Computed values

Hg4S2SeTe (P1) (Cm ordering, 46% unlike pairs) was studied in Stillinger-Weber (force field), where its mean atomic volume equals 27.8 A^3/atom.
InGaP2 (Cm) was studied in MS2 (remark: doubtful: it includes the strain energy of another functional's geometry), where its enthalpy of formation equals -0.30 eV atom⁻¹.
Within r2SCAN, In3Cu5O4 (Cm) (external pressure of 5 GPa) is found to have a cell length a of 5.800 Å, a b of 6.038 Å, a lattice constant c of 10.22 Å, a calculated density of 6.738 g/cc, a nearest-neighbor distance averaged over all atoms of 1.903 Å and a minimum first-shell distance around Cu of 1.781 Å.
Within PBE, alpha-Si3N4 (P31c) (-0.5% biaxial strain in the (0001) plane) is found to have a mean atomic volume of 10.6 A^3/atom. Experiment gives unstrained Si3N4 (P31c) a volume of 10.49 Å³/atom (diffraction).
HgMgSeTe (R3m) was studied in PET-MAD-S 1.6 (machine-learned potential), where its enthalpy of formation equals -0.76 eV atom⁻¹.
Within PBEsol, Zr3HfO8 (Pmm2) (+1.5% [100] uniaxial strain, lateral dimensions fixed) is found to have a m_e* of 0.78 m0.
Within PBEsol, indium phosphide (R-3m) is found to have a bulk modulus B_0 of 59 GPa. Experiment gives InP (F-43m) a bulk modulus of 72.47 GPa.
Within WC, InGaTe2 (I222) (+2% biaxial strain in the (100) plane) (remark: doubtful: the gap is so narrow that the bands may be crossed or inverted) is found to have a calculated E_g^dir of 0.100 eV.